{"formula": "RuAgZnSn", "sg": "No. 216", "case": "constrained to the RuRhZnSn lattice", "xc": "r²SCAN", "remark": "doubtful: differences from other cells or methods may come from unequal k-meshes, smearings or other settings; without LO-TO splitting", "highest-frequency Γ mode without LO–TO splitting [1/cm]": 205}
{"formula": "CaZn₂GaAl", "sg": "No. 44", "xc": "MACE-MPA-0 (machine-learned potential)", "remark": "without LO-TO splitting", "highest-frequency Γ mode without LO–TO splitting [1/cm]": 226}
{"formula": "Mg₃TiRh₄", "sg": "No. 123", "xc": "MACE-MPA-0 (machine-learned potential)", "remark": "without LO-TO splitting", "highest-frequency Γ mode without LO–TO splitting [1/cm]": 329}
{"formula": "K₂CdSiS₄", "sg": "No. 121", "xc": "PET-OMAD-S (machine-learned potential)", "remark": "without LO-TO splitting", "highest-frequency Γ mode without LO–TO splitting [1/cm]": 485}
{"formula": "GaAl₇N₄P₄", "sg": "No. 160", "xc": "PET-OMAD-S (machine-learned potential)", "remark": "without LO-TO splitting", "highest-frequency Γ mode without LO–TO splitting [1/cm]": 731}
{"formula": "SiSe2", "sg": "P-3m1", "experimental value": "SiSe2 (bulk chain structure of edge-sharing tetrahedra, Ibam): highest zone-centre phonon = 515 cm⁻¹ (Raman)", "xc": "SevenNet-0+D3(BJ) (machine-learned potential)", "remark": "without LO-TO splitting", "highest-frequency Γ mode without LO–TO splitting [1/cm]": 412}
{"formula": "Cd₂Zn₄Se₃Te₃", "sg": "No. 156", "xc": "GGA-PBEsol", "remark": "without LO-TO splitting", "highest-frequency Γ mode without LO–TO splitting [1/cm]": 222}
{"formula": "HfSn₂PtS₈", "sg": "No. 12", "xc": "BEEF-vdW", "remark": "without LO-TO splitting", "highest-frequency Γ mode without LO–TO splitting [1/cm]": 329}
{"formula": "CaMg₃", "sg": "No. 194", "xc": "GGA-PBEsol", "remark": "without LO-TO splitting", "highest-frequency Γ mode without LO–TO splitting [1/cm]": 228}
{"formula": "BaSrLa₄Cd₂O₁₀", "sg": "No. 97", "case": "constrained to the BaSrLa₄Zn₂O₁₀ lattice", "xc": "r2SCAN+D3(BJ)-ATM", "remark": "without LO-TO splitting", "highest-frequency Γ mode without LO–TO splitting [1/cm]": 696}
{"formula": "SrMnRuP₂", "sg": "No. 119", "xc": "r²SCAN", "remark": "not the ground state; doubtful: it relaxed to a cell whose proportions differ from the given one's by over 8%; without LO-TO splitting", "highest-frequency Γ mode without LO–TO splitting [1/cm]": 348}
{"formula": "In4GaAl3As8", "sg": "P-4m2", "xc": "r²SCAN", "remark": "without LO-TO splitting", "highest-frequency Γ mode without LO–TO splitting [1/cm]": 369}
{"formula": "TaSi₂C₃", "sg": "No. 156", "case": "under uniaxial strain of +1% in the [0001] direction", "xc": "GGA-PBEsol", "remark": "without LO-TO splitting", "highest-frequency Γ mode without LO–TO splitting [1/cm]": 769}
{"formula": "Zr₂N₂Se", "sg": "No. 194", "case": "(0001) in-plane biaxial strain of -1%", "xc": "PET-OMAD-S+D3(BJ) (machine-learned potential)", "remark": "without LO-TO splitting", "highest-frequency Γ mode without LO–TO splitting [1/cm]": 614}
{"formula": "Cu3AsSe4", "sg": "P-43m", "xc": "HSE", "remark": "without LO-TO splitting", "highest-frequency Γ mode without LO–TO splitting [1/cm]": 249}
{"formula": "Ti₂Ru₃RhAl₂", "sg": "No. 123", "xc": "GGA-PBEsol", "remark": "without LO-TO splitting", "highest-frequency Γ mode without LO–TO splitting [1/cm]": 397}
{"formula": "LaCu4In", "sg": "F-43m", "case": "-1% biaxial strain in the (001) plane", "xc": "r²SCAN", "remark": "without LO-TO splitting", "highest-frequency Γ mode without LO–TO splitting [1/cm]": 220}
{"formula": "HfMoTi2Si4", "sg": "Pm", "xc": "GGA-PBEsol", "remark": "without LO-TO splitting", "highest-frequency Γ mode without LO–TO splitting [1/cm]": 462}
{"formula": "IrCuZnAl", "sg": "No. 119", "case": "constrained to the IrCuZnGa lattice", "xc": "HSE", "remark": "without LO-TO splitting", "highest-frequency Γ mode without LO–TO splitting [1/cm]": 296}
{"formula": "double perovskite Ba₂ScSbO₆", "xc": "DFT-LDA", "remark": "without LO-TO splitting", "highest-frequency Γ mode without LO–TO splitting [1/cm]": 754}
{"formula": "MnRhCoSi", "sg": "No. 216", "xc": "HSE", "remark": "without LO-TO splitting", "highest-frequency Γ mode without LO–TO splitting [1/cm]": 285}
{"formula": "SrPbZn2O2S2", "sg": "P3m1", "xc": "rVV10", "remark": "without LO-TO splitting", "highest-frequency Γ mode without LO–TO splitting [1/cm]": 554}
{"formula": "Mo₂Co₃Pt", "sg": "No. 187", "xc": "GGA-PBEsol", "remark": "without LO-TO splitting", "highest-frequency Γ mode without LO–TO splitting [1/cm]": 264}
{"formula": "Zr2TaN3", "sg": "Immm", "xc": "GGA-PBEsol", "remark": "without LO-TO splitting", "highest-frequency Γ mode without LO–TO splitting [1/cm]": 548}
{"formula": "ScTaO₄", "sg": "No. 36", "xc": "r²SCAN", "remark": "without LO-TO splitting", "highest-frequency Γ mode without LO–TO splitting [1/cm]": 967}
{"formula": "Cd₃Hg₂SeTe₄", "sg": "No. 160", "case": "(10-10) in-plane biaxial strain of -2.4%", "xc": "SevenNet-0 (machine-learned potential)", "remark": "without LO-TO splitting", "highest-frequency Γ mode without LO–TO splitting [1/cm]": 150}
{"formula": "Pb₂CuAuO₄", "sg": "No. 123", "case": "constrained to the Ba₂CuAuO₄ lattice", "xc": "GGA-PBEsol", "remark": "without LO-TO splitting", "highest-frequency Γ mode without LO–TO splitting [1/cm]": 602}
{"formula": "Sn3Pt2S8Se2", "sg": "P3m1", "case": "-1.5% uniaxial strain along [11-20]", "xc": "r2SCAN+D3(BJ)", "remark": "without LO-TO splitting", "highest-frequency Γ mode without LO–TO splitting [1/cm]": 369}
{"formula": "CdI2-type VTe₂", "case": "-4.5% biaxial (0001) strain at constant perpendicular cell length", "xc": "DFT-LDA", "remark": "doubtful; without LO-TO splitting", "highest-frequency Γ mode without LO–TO splitting [1/cm]": 329}
{"formula": "Co₄NiPtGa₆", "sg": "No. 139", "case": "at 10 gigapascals", "xc": "GGA-PBEsol", "remark": "without LO-TO splitting", "highest-frequency Γ mode without LO–TO splitting [1/cm]": 313}
{"formula": "MgLaScCd", "sg": "F-43m", "case": "+2% uniaxial strain along [100]", "xc": "SevenNet-0 (machine-learned potential)", "remark": "without LO-TO splitting", "highest-frequency Γ mode without LO–TO splitting [1/cm]": 156}
{"formula": "In₃Ga₂As₄Sb", "sg": "No. 160", "case": "(0001) in-plane biaxial strain of +1%", "xc": "GGA-PBEsol", "remark": "without LO-TO splitting", "highest-frequency Γ mode without LO–TO splitting [1/cm]": 250}